DFT results

With PET-OMat-S (machine-learned potential), we obtain for ordered Sr0.5Ba0.5CuAs (P-3m1) a shear modulus (Hill average) of 37.24 GPa, a Young's modulus (Hill average) of 90.80 GPa, an elastic constant C11 of 121.8 GPa, an elastic constant C12 of 32.27 GPa, an elastic constant C13 of 26.13 GPa and an elastic constant C33 of 82.27 GPa.

With HSE06+D3, we obtain for Sc2CF2 (R-3m) (+0.75% isotropic strain within the (0001) plane) a strain normal to the (0001) plane of -0.400 %.

With AM05, we obtain for CaMg6Y (P-6m2) (remark: doubtful: it includes the strain energy of another functional's geometry) a formation energy of -0.06 eV/atom.

Calculations on Zr2S (P63/mmc) with mBEEF yield a volume of 20.3 Å³/atom.

With DFT (PBEsol), we obtain for NaIrSe2 (P-3m1) a theoretical band gap of 0.69 eV.

With DFT (r2SCAN), we obtain for La2GaAl2Ge (P-6m2) (+1% biaxial (0001) strain at constant perpendicular cell length) a lowest optical phonon at the zone centre (negative if imaginary) of 42.71 cm⁻¹.

Calculations on ordered MgS0.5Te0.5 (R3m) (+4.5% biaxial (0001) strain at constant perpendicular cell length) with AM05 yield an energy relative to the unstrained cell of 32.07 meV/atom and a mean in-plane stress, positive in tension of 3.592 GPa.

With DFT (PBEsol), we obtain for ordered HfS1.5Te0.5 (P3m1) a density of states within about 0.2 eV of the Fermi level of 0.228 states/eV per atom.

Calculations on Ag2TlBiCl6 (R3) (+2% biaxial strain in the (0001) plane) with hybrid DFT (HSE06) yield a theoretical band gap of 4.02 eV.

With PET-MAD-S 1.6 (machine-learned potential), we obtain for CaCuN (P42/mmc) a shear modulus (Hill average) of 51.89 GPa, a Young's modulus (Hill average) of 132.3 GPa, an elastic constant C11 of 250.8 GPa, an elastic constant C12 of 48.14 GPa, an elastic constant C13 of 47.22 GPa and an elastic constant C33 of 132.2 GPa.

With r2SCAN+D3(BJ), we obtain for ordered Rb0.5Na0.5LiSe (P4mm) a formation energy of -1.36 eV/atom.

With DFT (PBEsol), we obtain for TiV2Ru (F-43m) a lowest optical phonon at the zone centre (negative if imaginary) of 221.0 cm⁻¹, an electron-phonon coupling constant λ of 0.466 and an electrons' mean free path at 300 K of 4.931 nm.

With DFT (r2SCAN), we obtain for TiMoAlN (P-6m2) a formation energy of -0.79 eV/atom.

As measured, unstrained Ag3AsO4 (P-43n) has a volume of 14.31 Å³/atom (diffraction). Calculations on Ag3AsO4 (P-43n) (+1% isotropic strain within the (001) plane) with DFT (r2SCAN) yield a volume of 14.6 Å³/atom.

Calculations on LiClF2 (C2/m) with DFT (PBEsol) yield a density of 2.558 g/cm³, a mean distance to the nearest neighbour of 1.941 Å, a lattice constant a of 5.731 Å, a lattice constant b of 3.315 Å, a lattice constant c of 5.579 Å and a β of the conventional cell of 100.1 °.

Calculations on Ga2AlP3 (I-4m2) (+1% biaxial strain in the (001) plane) with TASK yield a theoretical smallest direct gap of 2.403 eV.

Calculations on Y2SnS (R-3m) with PET-OMAD-S (machine-learned potential) (remark: without LO-TO splitting) yield a highest zone-center phonon of 307 cm-1.

Calculations on InAl2P3 (Imm2) (constrained to the InAl2As3 lattice) with DFT (LDA) yield an electron effective mass of 0.11 m_e.

When BaO (NaCl type, Fm-3m) at ambient pressure is measured, the smallest direct gap is 3.98 eV (single crystal, 2 K, direct gap at X point). With PBEsol+D3(BJ), we obtain for rocksalt BaO (at 8 GPa) a theoretical smallest direct gap of 1.474 eV.

With DFT (PBEsol), we obtain for Ba2CoGa (R3m) (-0.5% strain applied along the [11-20] axis) a lowest optical phonon at the zone centre (negative if imaginary) of 35.50 cm⁻¹.

With DFT (PBEsol), we obtain for NbPt2 (Immm) a density of states within about 0.2 eV of the Fermi level of 0.531 states/eV per atom and a mean Fermi velocity of 6.276 10⁵ m/s.

With DFT (PBEsol), we obtain for ScTiPtGa (P4mm) a lowest optical phonon at the zone centre (negative if imaginary) of 99.02 cm⁻¹, a resistivity from phonons at 300 K (in the basal plane) of 53.70 μΩ cm, a resistivity from phonons at 300 K (along c) of 29.75 μΩ cm, an electron-phonon coupling constant λ of 0.400 and an electrons' mean free path at 300 K of 3.468 nm.

With TM, we obtain for MoGeSi (F222) a volume of 14.0 Å³/atom.

With hybrid DFT (HSE06), we obtain for 211 MAX phase V2AlC (+4.5% strain applied along the [1-100] axis) (remark: without LO-TO splitting) a highest zone-center phonon of 724 cm-1.